First-principles data

Al2NP (space group R3m), -4.5% biaxial strain in the (0001) plane by PET-OMat-S (machine-learned potential) => mean atomic volume 14.2 Å³/atom
1T-PtS$_2$, -3% isotropic strain within the (10-10) plane by GFN1-xTB (tight binding) => mean atomic volume 16.5 Å³/atom; vs experiment: unstrained PtS2 (P-3m1): volume 18.26 Å³/atom (diffraction)
tetragonal FeGeIrTi (space group I-4m2) by PET-OMat-S (machine-learned potential) => mean atomic volume 13.6 Å³/atom
triclinic Au$_2$GeSe$_2$Te$_2$Zn (space group P1) by PET-MAD-S 1.6 (machine-learned potential) => mean atomic volume 27.5 Å³/atom
rhombohedral Mg$_4$SSe$_4$Sn (space group R3m) by PET-MAD-S 1.6 (machine-learned potential) => mean atomic volume 21.4 Å³/atom
monoclinic AsCoO$_4$ (space group C2/m), pressurized to 2 GPa by HSE06+D3(BJ) => mean atomic volume 9.7 Å³/atom
tetragonal As$_4$In$_2$MgSn (space group I-42m), +1% isotropic strain within the (001) plane by DFT-LDA => mean atomic volume 27.4 Å³/atom
H (space group Pa-3), at 4 GPa by PBEsol+D3 (remark: doubtful: the pseudopotential, basis or grid may have caused an error) => mean atomic volume 5.6 Å³/atom
cubic Au$_2$GaMn (space group Fm-3m), +2.4% [110] uniaxial strain by HISS => mean atomic volume 16.8 Å³/atom
hexagonal LiTe$_2$V (space group P6$_3$/mmc) by DFT-LDA => mean atomic volume 20.1 Å³/atom
orthorhombic InS (space group Pnnm), -2.4% isotropic strain within the (100) plane by DFT (r2SCAN) => mean atomic volume 24.9 Å³/atom; vs experiment: unstrained InS (Pnnm): volume 23.29 Å³/atom (diffraction)
BaCaMg2Au4Sn2 (space group C222) by DFT (PBEsol) => mean atomic volume 23.7 Å³/atom
tetragonal GaRbTe$_2$ (space group I4/mcm) by DFT (PBEsol) => mean atomic volume 33.0 Å³/atom
rhombohedral CdGaSSb (space group R3m) by DFT (r2SCAN) => mean atomic volume 27.2 Å³/atom
Si4C3Ge (space group I-42m), -0.8% uniaxial strain along [001] by PET-OMAD-S (machine-learned potential) => mean atomic volume 12.5 Å³/atom
Hf2S (space group P63/mmc), +1.2% biaxial strain in the (10-10) plane by DFT (r2SCAN) => mean atomic volume 19.6 Å³/atom
HfPdGeSi (space group Pmn21) by PET-OMat-S (machine-learned potential) => mean atomic volume 17.6 Å³/atom
trigonal Al$_5$Pt (space group P-3m1) by DFT (r2SCAN) => mean atomic volume 15.7 Å³/atom
CuGa5Te8 (space group P-42m) by DFT (r2SCAN) => mean atomic volume 30.4 Å³/atom
Cs2AgBr (space group R3m) by hybrid DFT (HSE06) => mean atomic volume 54.1 Å³/atom
tetragonal HfMgPd (space group P4/nmm) by DFT (PBEsol) => mean atomic volume 18.1 Å³/atom
VS2IBr (space group P-1) by r2SCAN+D3(BJ) => mean atomic volume 24.8 Å³/atom
tetragonal NbO$_8$Si$_2$Y (space group I-4m2) by DFT (PBEsol) => mean atomic volume 11.0 Å³/atom
CdZn3Se2Te2 (space group Cm) by PET-MAD-S 1.6+D3(BJ) (machine-learned potential) => mean atomic volume 26.6 Å³/atom